First-principles data

Crystal	Symmetry	System	Functional	Result	measured
HfZrTi2Si8	Cm	-0.5% (001) biaxial strain	DFT-PBE	a-axis lattice constant 7.199 Å; unit-cell parameter b 7.206 Å; unit cell dimension c 7.343 Å; ρ 5.307 g/cm3; average nearest-neighbor distance 2.528 Å; smallest first-neighbour distance of silicon 2.400 Å	-
Na2In2GeS6	Cc	-	DFT-PBEsol	a-axis lattice constant 12.05 Å; unit-cell parameter b 7.910 Å; unit cell dimension c 12.27 Å; ρ 3.243 g/cm3; average nearest-neighbor distance 2.405 Å; cell angle beta (conventional cell) 108.8 °	a = 12.165, b = 7.821, c = 12.236 Å (single crystal, 293 K, single-crystal X-ray diffraction, on the paper's own axes), density 3.256 g/cm³ (monoclinic, from X-ray cell)